First-principles data

- rock-salt CaS, pressure: 1 GPa: PET-MAD-S 1.6 (machine-learned potential) mean atomic volume 23 Å^3/atom; vs measured: CaS (Fm-3m) at ambient pressure: volume = 23.03 Å³/atom (diffraction)
- indium gallium phosphide In2GaP3 (I-4m2, no. 119), under biaxial strain of -2% in the (110) plane: PET-MAD-S 1.6 (machine-learned potential) mean atomic volume 23 Å^3/atom
- Si7Ge (P-43m): DFT (PBEsol) mean atomic volume 20 Å^3/atom
- Mn-Fe compound MnFe3 (Pm-3m, no. 221), under biaxial strain of +1% in the (001) plane: DFT (PBE) (remark: doubtful) mean atomic volume 11 Å^3/atom
- Pd-Cu compound Pd3Cu (I4/mmm, no. 139): DFT (r2SCAN) mean atomic volume 14 Å^3/atom
- Ni3W2Si Laves phase: SevenNet-l3i5 (machine-learned potential) mean atomic volume 12 Å^3/atom
- HfZrO4 (P-4m2): MACE-MPA-0+D3(BJ) (machine-learned potential) mean atomic volume 11 Å^3/atom
- wurtzite InSb (P63mc): PET-OMat-S+D3(BJ) (machine-learned potential) mean atomic volume 35 Å^3/atom; vs measured: InSb (F-43m): volume = 33.85 Å³/atom (diffraction)